First-principles data

DFT-r2SCAN predicts that H<sub>2</sub>InAsO<sub>5</sub> (P-1, #2) has a lattice constant a of 5.524 Å, a lattice constant b of 5.707 Å and a lattice constant c of 6.716 Å.
DFT-PBEsol gives a Si-on-Pt substitution in PtMn (P4/mmm, #123) (1 in 16) (remark: doubtful: the run may have ended in a false, metastable or unconverged electronic or spin state) a lattice constant a of 2.707 Å, a lattice constant c of 3.756 Å, a mean distance from the doped site to its 12 nearest neighbours of 2.668 Å and a change in volume per atom of -0.936 %.
DFT-r2SCAN predicts that a Sb-on-Zr substitution in rock salt zirconium nitride (1 in 16) has a lattice constant a of 4.607 Å, a mean distance from the doped site to its 6 nearest neighbours of 2.319 Å and a change in volume per atom of 1.381 %.
DFT-PBEsol gives a B-on-C substitution (next to 5 Hf and 1 Zr) in Hf<sub>3</sub>ZrC<sub>2</sub>N<sub>2</sub> (P4mm, #99) (1 in 8) a lattice constant a of 3.232 Å, a lattice constant c of 9.179 Å, a mean distance from the doped site to its 6 nearest neighbours of 2.303 Å and a change in volume per atom of 0.677 %.
DFT-PBEsol predicts that IrCo<sub>2</sub> (C2/m, #12) has a lattice constant a of 9.264 Å, a lattice constant b of 2.606 Å, a lattice constant c of 6.038 Å, a density of 14.65 g/cm³, a mean distance to the nearest neighbour of 2.479 Å and a β of the conventional cell of 105.3 °.
DFT-r2SCAN gives Ti2WIn (P4/mmm) a lattice constant a of 3.294 Å and a lattice constant c of 6.418 Å.
DFT-r2SCAN predicts that WCo<sub>4</sub>Al (P-3m1, #164) has a lattice constant a of 4.694 Å, a lattice constant c of 7.614 Å, a density of 10.21 g/cm³, a mean distance to the nearest neighbour of 2.439 Å and a shortest distance between two atoms of 2.281 Å.
DFT-r2SCAN predicts that In<sub>3</sub>Ga<sub>2</sub>Al<sub>3</sub>P<sub>8</sub> (Cm, #8) has a lattice constant a of 26.07 Å, a lattice constant b of 3.976 Å and a lattice constant c of 6.908 Å.
DFT-r2SCAN predicts that Mo substituting for Cr in V4CrMn3 (P4/mmm) (1 in 4) has a lattice constant a of 2.873 Å, a lattice constant c of 11.54 Å, a mean distance from the doped site to its 8 nearest neighbours of 2.538 Å and a change in volume per atom of 1.281 %.
r2SCAN+D3(BJ) gives HfPt<sub>2</sub>S<sub>3</sub>Se<sub>3</sub> (P3m1, #156) a lattice constant a of 3.641 Å and a lattice constant c of 16.45 Å.
DFT-r2SCAN gives Y<sub>3</sub>IrAl<sub>3</sub>SnGe (P3, #143) a lattice constant a of 7.110 Å and a lattice constant c of 4.264 Å.
DFT-r2SCAN gives B substituting for Zn (site 2 of 3) in 6H-ZnS (P63mc) (1 in 18) a lattice constant a of 3.802 Å, a lattice constant c of 18.43 Å, a mean distance from the doped site to its 4 nearest neighbours of 1.975 Å and a change in volume per atom of -1.775 %.
DFT-r2SCAN predicts that CaRh3GaGe (P-6m2) has a lattice constant a of 5.660 Å and a lattice constant c of 3.698 Å.
DFT-HSE06 gives InGa<sub>4</sub>PAs<sub>4</sub> (R3m, #160) a lattice constant a of 4.045 Å, a lattice constant c of 49.72 Å, a density of 5.123 g/cm³, a mean distance to the nearest neighbour of 2.449 Å and a shortest distance between two atoms of 2.371 Å.
DFT-r2SCAN gives a vanadium-on-Ti substitution in TiMo<sub>3</sub>Si<sub>2</sub>C<sub>6</sub> (P3m1, #156) (1 in 4) a lattice constant a of 3.149 Å, a lattice constant c of 16.64 Å, a mean distance from the doped site to its 4 nearest neighbours of 1.931 Å and a change in volume per atom of -0.694 %.
DFT-r2SCAN gives Hf substituting for Mn in Heusler Co2MnGa (Fm-3m) (12.5% Hf) a lattice constant a of 5.720 Å, a mean distance from the doped site to its 8 nearest neighbours of 2.532 Å and a change in volume per atom of 2.338 %.
rVV10 predicts that Pb<sub>4</sub>S<sub>3</sub>Se (Pmm2, #25) has a lattice constant a of 4.296 Å, a lattice constant b of 8.596 Å and a lattice constant c of 6.105 Å.
DFT-r2SCAN gives a Sn-on-Ga substitution (next to 3 As and 1 P) in Ga<sub>3</sub>Al<sub>3</sub>P<sub>2</sub>As<sub>4</sub> (Pmm2, #25) (1 in 6) a lattice constant a of 3.980 Å, a lattice constant b of 12.05 Å, a lattice constant c of 5.632 Å, a mean distance from the doped site to its 4 nearest neighbours of 2.624 Å and a change in volume per atom of 2.440 %.
DFT-r2SCAN predicts that a Sb-on-Si substitution (next to 3 Co, 5 Sc and 1 Si) in Sc<sub>3</sub>Co<sub>2</sub>Si<sub>3</sub> (Cmcm, #63) (1 in 18) has a lattice constant a of 3.942 Å, a lattice constant b of 9.875 Å, a lattice constant c of 12.89 Å, a mean distance from the doped site to its 9 nearest neighbours of 2.763 Å and a change in volume per atom of 1.505 %.
DFT-r2SCAN predicts that PdTl2 (I4/mcm) has a lattice constant a of 6.790 Å, a lattice constant c of 5.866 Å, a density of 12.65 g/cm³, a mean distance to the nearest neighbour of 2.924 Å and a shortest distance between two atoms of 2.924 Å. Measurements on it find a = 6.712, c = 5.748 Å (diffraction).
DFT-r2SCAN gives Au<sub>3</sub>ZnSn<sub>3</sub> (R-3, #148) a lattice constant a of 7.953 Å, a lattice constant c of 17.57 Å, a density of 10.48 g/cm³, a mean distance to the nearest neighbour of 2.732 Å and a shortest distance between two atoms of 2.715 Å.
DFT-HSE06 gives Pb<sub>4</sub>SSe<sub>3</sub> (P2<sub>1</sub>/m, #11) a lattice constant a of 8.651 Å, a lattice constant b of 4.324 Å and a lattice constant c of 12.27 Å.
DFT-r2SCAN gives a Pb-on-Ga substitution in LaGa<sub>2</sub> (Fd-3m, #227) (25% Pb) a lattice constant a of 8.509 Å, a mean distance from the doped site to its 6 nearest neighbours of 3.210 Å and a change in volume per atom of 15.44 %.
DFT-r2SCAN gives a vanadium-on-Mo substitution (6-fold site) in T1-pentamolybdenum trisilicide (10% V) a lattice constant a of 9.631 Å, a lattice constant c of 4.842 Å, a mean distance from the doped site to its 6 nearest neighbours of 2.498 Å and a change in volume per atom of -1.271 %.
r2SCAN+D3(BJ) predicts that a Bi-on-Te substitution (next to 1 Mo and 2 Nb) in NbMo<sub>3</sub>Se<sub>6</sub>Te<sub>2</sub> (P1, #1) (1 in 4) has a lattice constant a of 3.324 Å, a lattice constant b of 5.841 Å, a lattice constant c of 14.13 Å, a mean distance from the doped site to its 3 nearest neighbours of 2.970 Å and a change in volume per atom of 0.382 %.
DFT-r2SCAN predicts that Hf<sub>2</sub>Pt<sub>3</sub> (Fmmm, #69) has a lattice constant a of 4.881 Å, a lattice constant b of 4.891 Å, a lattice constant c of 14.69 Å, a density of 17.85 g/cm³, a mean distance to the nearest neighbour of 2.755 Å and a mean distance from Hf to its 14 nearest neighbours of 3.044 Å.
DFT-r2SCAN predicts that CoPd<sub>3</sub>Se<sub>6</sub> (R-3, #148) has a lattice constant a of 6.368 Å and a lattice constant c of 16.84 Å.
DFT-r2SCAN gives 6H-barium titanate a lattice constant a of 5.727 Å and a lattice constant c of 13.95 Å. Experimentally, it has a = 5.724, c = 13.965 Å (6H perovskite).
DFT-r2SCAN predicts that KBiSe<sub>2</sub> (R3m, #160) has a lattice constant a of 4.259 Å and a lattice constant c of 23.54 Å.
DFT-r2SCAN gives ZrCd<sub>3</sub> (Pm-3m, #221) a lattice constant a of 4.387 Å.
DFT-r2SCAN predicts that an Ag-on-Zn substitution in MgHg<sub>2</sub>ZnTe<sub>4</sub> (P3m1, #156) (1 in 4) has a lattice constant a of 4.534 Å, a lattice constant c of 15.01 Å, a mean distance from the doped site to its 4 nearest neighbours of 2.781 Å and a change in volume per atom of 0.237 %.
DFT-PBEsol predicts that B1 neptunium antimonide has a lattice constant a of 6.121 Å, a density of 10.39 g/cm³, a mean distance to the nearest neighbour of 3.060 Å and a mean distance from Np to its 6 nearest neighbours of 3.060 Å. As measured, NpSb (Fm-3m) has a = 6.254 Å (300 K).